Calculated properties

Compound; Symmetry; System; Method; Remark; Result; experimental value
NbMoSe2Te2; Cm; sheet, 1 layer; LDA+SOC; -; near-Fermi-level density of states (DOS, window half-width ≈ 0.2 eV) 0.764 states/eV per atom; -
Al3NiTi2(10-10); P6_3/mmc; 4.4 Å thick; HSE06; -; calculated electronic band gap 0.00 eV; -
Al5InSb2As4; Pm; -; WC; doubtful: it includes the strain energy of another functional's geometry; excess enthalpy over a mechanical mixture of Pm InAl5Sb6 and Pm InAl5As6 31.53 meV/atom; -
Rh4MnTi5(101); P4/mmm; 5.8 Å thick; HSE06; -; calculated electronic band gap 0.00 eV; -
Sr2Au4AgZn3; P-4m2; neutral Au vacancy (site 3 of 3), 30-atom cell, from the pure elements; r2SCAN; -; formation enthalpy 1.01 eV; -
α-Ti; P6_3/mmc; substitutional As dopant, 1 out of 36; r2SCAN; -; "unit-cell edge length a 2.927 angstrom; lattice parameter c 4.624 angstrom; ⟨d_NN⟩ (dopant site, 12-fold coordination) 2.855 angstrom; volume change per atom -0.882 %"; -
SnZn2SiN4; Pmn2_1; -; HSE06; -; calculated electronic band gap 2.57 eV; -
Sn2Ti3N5(100); C2/m; 15.0 Å thick; PBEsol; -; surface energy -0.70 J/m2; -
CrB-type TaB; -; Cl dopant on a B site, 25% Cl doping; r2SCAN; -; "unit-cell edge length a 3.320 angstrom; length of lattice vector b 9.307 angstrom; lattice parameter c 3.323 angstrom; ⟨d_NN⟩ (dopant site, 2-fold coordination) 2.259 angstrom; volume change per atom 14.03 %"; -
In4Au3; I-43d; neutral antisite In on the Au sublattice, 28-atom host supercell, Au-rich regime; HSE06; doubtful: it includes the strain energy of another functional's geometry; formation enthalpy 1.12 eV; -
Cr5MgS8; I-4m2; -; optB86b-vdW; -; "near-Fermi-level density of states (DOS, window half-width ≈ 0.4 eV) 0.330 states/eV per atom; electron spin polarization in an energy window around E_F 89.64 %; largest on-site spin moment 3.387 Bohr magnetons"; -
Hf5N4(10-11); R-3m; 11.0 Å thick; TM; doubtful: it includes the strain energy of another functional's geometry; surface energy 2.38 J/m2; -
YNbN2; Pnma; (100) surface, 5.6 Å film; r2SCAN; -; ionization energy 3.71 eV; -
D022 Ni3Mo; -; -; r2SCAN; -; V/N 11.6 Å^3/atom; Ni3Mo (Pmmn): volume 11.90 Å³/atom (diffraction)
Al3GaN2As2; P3m1; neutral N-site vacancy (next to 4 Al), 32-atom supercell, referenced to the pure elements; mBEEF; doubtful: it includes the strain energy of another functional's geometry; formation enthalpy 3.27 eV; -
Rb4OBr2; I4/mmm; (100) surface, 8.1 Å film; MACE-MPA-0 (machine-learned potential); -; surface energy 0.18 J/m2; -
Cu6Mg6Ca; P6/mmm; neutral antisite Ca on the Mg sublattice (14-fold site), 39-atom simulation cell; BEEF-vdW; -; near-Fermi-level density of states (DOS, window half-width ≈ 0.4 eV) 0.420 states/eV per atom; -
monoclinic WO3; P21/c; Ni substituting for W (site 2 of 2), 1 in 8; PBEsol; doubtful: the moment doesn't fit the electron count, so bands are partly filled on this k-mesh; "total spin moment per cell 1.778 Bohr magnetons; largest on-site spin moment 0.731 Bohr magnetons"; -
PtCs3O4(100); I4/mmm; 10.1 Å thick; r2SCAN; -; vacuum work function 4.30 eV; -
Au2Al; I41/amd; (001) surface, 17.1 Å film; LDA; -; vacuum work function 4.58 eV; -
Rh3Ir; Pmmm; -; HSE06; doubtful: it includes the strain energy of another functional's geometry; formation enthalpy -0.01 eV per atom; -
CsKTe3; Cmc21; -; LDA; -; harmonic mean of the directional hole effective masses 1.494 m₀; -
Ti2HfC2N(110); I4mm; 4.4 Å thick; MS-PBEl; doubtful: it includes the strain energy of another functional's geometry; surface energy 1.60 J/m2; -
AlYC(110); Cmcm; 13.0 Å thick; HSE06; -; vacuum work function 3.21 eV; -
SnNi2Pu2(100); P4/mbm; 3.5 Å thick; PBEsol; not the ground state; "near-Fermi-level density of states (DOS, window half-width ≈ 0.2 eV) 4.229 states/eV per atom; electron spin polarization in an energy window around E_F 87.31 %; largest on-site spin moment 4.826 Bohr magnetons"; -
TiV2Mo; -; (110) film, about 9 Å thick, with Zr for the outermost Ti; PBEsol; -; "mean distance to the closest neighbouring atom 2.545 angstrom; distance between the outermost atomic planes 7.128 angstrom; distance from a substituted site to the nearest host atom in the film 2.742 angstrom"; -
Zr4N3; I4/mmm; (100) surface, 9.1 Å film; HSE06; doubtful: it includes the strain energy of another functional's geometry; surface energy 1.60 J/m2; -
GaInAl2N4; I-4; -; HSE06; doubtful: it includes the strain energy of another functional's geometry; excess enthalpy over a mechanical mixture of I-42m In3GaN4 and I-42m Al3GaN4 21.54 meV/atom; -
MoW2TaAs6; Cm; -; PBEsol; -; near-Fermi-level density of states (DOS, window half-width ≈ 0.4 eV) 0.413 states/eV per atom; -
GeBiTe3; P-1; Ga dopant on a Ge site, 1 out of 6; r2SCAN; -; energy of substitution -0.84 eV; -
Co4RuZr5(110); P4/mmm; 9.0 Å thick; r2SCAN; -; "near-Fermi-level density of states (DOS, window half-width ≈ 0.2 eV) 0.657 states/eV per atom; electron spin polarization in an energy window around E_F 9.62 %; largest on-site spin moment 1.466 Bohr magnetons"; -
GaLa3O; Pm-3m; B dopant on an O site, 1 out of 8; r2SCAN; -; "unit-cell edge length a 5.051 angstrom; ⟨d_NN⟩ (dopant site, 6-fold coordination) 2.556 angstrom; volume change per atom 2.530 %"; -